| formula | symmetry | case | functional | remark | result | experimental value |
|---|---|---|---|---|---|---|
| alpha-quartz SiO2 | P3121 | +1.2% biaxial strain in the (0001) plane | Tersoff (force field) | - | V/N 13.9 A^3/atom | unstrained SiO2 (P3221): volume = 12.55 Å³/atom (diffraction) |
| HfCrTiN3 (hafnium chromium titanium nitride) | P3m1 | - | PBEsol | not the ground state | magnetic moment 0.30 μB per atom | - |
| ordered AgTa0.5Nb0.5O3 | R3 | -2% (0001) biaxial strain | HSE06@PBE | - | computed Eg^dir 3.459 eV | - |
| NiCoAl intermetallic | F-43m | -2.25% (001) biaxial strain | PBEsol | - | computed band-gap energy 0.00 eV | - |
| TiTa intermetallic | P4/mmm | - | PBE | - | V/N 17.9 A^3/atom | - |
| ordered Ge0.5SiSn0.5C | Imm2 | - | PBEsol | - | N(E) within ~0.2 eV of EF 0.257 states/eV per atom | - |
| NiCuBC | Amm2 | - | PBEsol | - | N(E) within ~0.2 eV of EF 0.357 states/eV per atom; ⟨vF⟩ 3.395 10⁵ m/s | - |
| ordered Mg0.25Cd0.125Zn0.625O | Cm | +0.5% (001) biaxial strain | LDA | - | directionally averaged hole effective mass (harmonic mean) 0.807 m0; E_strain 0.282 meV/atom; ⟨σ∥⟩ (tension positive) 0.745 GPa | - |
| ZrSi2N4 | R3m | - | PBEsol | - | static dielectric constant ε0 30.0 | - |
| germanium carbide | P3m1 | - | HSE06@PBE | - | computed Eg^dir 4.185 eV | - |
| ScGaN2 | R-3m | on the lattice of ScAlN2 | HSEsol | - | computed band-gap energy 1.86 eV | - |
| BaSrZrNbO6 | P4mm | +2.4% biaxial strain in the (100) plane | PBE | doubtful | largest Sr–ligand distance in the first coordination shell 2.974 angstrom | - |
| GaZr intermetallic | P-6m2 | same cell size and shape as HfZr | PBE | - | lowest optical phonon frequency at Γ (imaginary shown as negative) 66.24 cm^-1 | - |
| W3MoSe8 | Imm2 | -0.5% biaxial strain in the (001) plane | CHGNet 0.3.0+D3(BJ) (machine-learned potential) | - | E_strain 0.281 meV/atom; ⟨σ∥⟩ (tension positive) -0.487 GPa | - |
| Ta5Cr3Al2C6 (tantalum chromium aluminum carbide) | P3m1 | - | PBE | - | spin polarisation in the vicinity of the Fermi level 39.66 %; largest atomic spin magnetic moment 1.803 Bohr magnetons | - |
| RuIr intermetallic | P4/mmm | +2.25% (001) biaxial strain | r2SCAN | - | V/N 14.3 A^3/atom | - |
| orthorhombic magnesium germanium nitride | - | +1.5% uniaxial deformation along [001] | LDA | - | computed Eg^dir 2.870 eV | MgGeN2 (Pna21): band gap = 4.28 eV (film, optical transmittance) |
| MgB2H8 | P42nm | -0.5% biaxial strain in the (100) plane | r2SCAN | - | V/N 8.4 A^3/atom | - |
| SnGeSi2O8 | P1 | +2.4% biaxial strain in the (001) plane, other dimensions held | PBEsol | - | electron effective mass m* 0.65 m0 | - |
| Cd3Zn3SSe5 | P3m1 | - | WC | - | ΔEf -0.58 eV atom⁻¹ | - |
| cubic rubidium germanium bromide | Pm-3m | - | LDA | - | K0 29 GPa | - |
| Ni3Sn2Bi2 intermetallic | C2/m | -3% biaxial strain in (010), no Poisson relaxation | r2SCAN | - | N(E) within ~0.2 eV of EF 0.385 states/eV per atom; E_strain 24.70 meV/atom; ⟨σ∥⟩ (tension positive) -7.533 GPa | - |
| ReO3-type tungsten trioxide | - | +0.8% (001) biaxial strain | HSE06@PBE | - | computed band-gap energy 2.12 eV | WO3 (P21/c): band gap = 2.7 eV (n-type) |
| Cu3Au3Sn2 intermetallic | Amm2 | - | WC | doubtful: it includes the strain energy of another functional's geometry | ΔEf -0.03 eV atom⁻¹ | - |